Calculated properties

formula	symmetry	case	experiment	functional	remark	result
Sc2InAlO6	R3	-	-	MACE-MPA-0+D3(BJ) (machine-learned potential)	-	volume 11 Å^3/atom
LiFePO4	Pnma	+1.5% uniaxial strain along [100]	LiFePO4 (olivine, Pnma): a = 4.695, b = 10.319, c = 6.003 Å (powder, 300 K, Pbnm setting, X-ray diffraction, on the paper's own axes); unstrained LiFePO4 (olivine, Pnma): density 3.6 g/cm³ (theoretical density)	DFT-PBEsol	not the ground state	a-axis length 10.38 angstrom; b lattice parameter 5.940 angstrom; lattice constant c 4.662 angstrom; density ρ 3.644 g/cc; avg. NN distance rNN 1.694 angstrom; min. P–1NN distance 1.532 angstrom
ordered Sr₀.₅Ca₀.₅HfO₃	I4̄2m, No. 121	-	-	DFT-PBEsol	-	calculated smallest direct gap 4.079 eV
LuGdNi8B2	P6/mmm	-	-	PBE+U	-	maximum site-projected spin moment 6.900 μ_B
MgHgAl4O8	F-43m	-	-	MACE-MPA-0 (machine-learned potential)	without LO-TO splitting	highest optical phonon frequency at Γ 806 1/cm
ordered ZrS₁.₅Se₀.₅	P3m1, No. 156	on the lattice of Sn2S3Se	-	vdW-DF-C09	-	calculated band-gap energy 0.6 eV
TiBiLa2O6	R3	-	-	CHGNet 0.3.0 (machine-learned potential)	-	polycrystalline shear modulus in the Voigt-Reuss-Hill approximation 15.39 GPa; E_Hill 43.32 GPa; elastic tensor component C11 127.7 GPa; elastic tensor component C12 90.32 GPa; elastic tensor component C13 55.52 GPa; elastic tensor component C33 81.83 GPa
ordered MgS₀.₅Se₀.₅	P4̄m2, No. 115	+0.8% uniaxial strain along [001]	-	r2SCAN+D3(BJ)	-	strain-induced change in total energy 0.136 meV/atom; uniaxial normal stress (compression negative) 0.233 GPa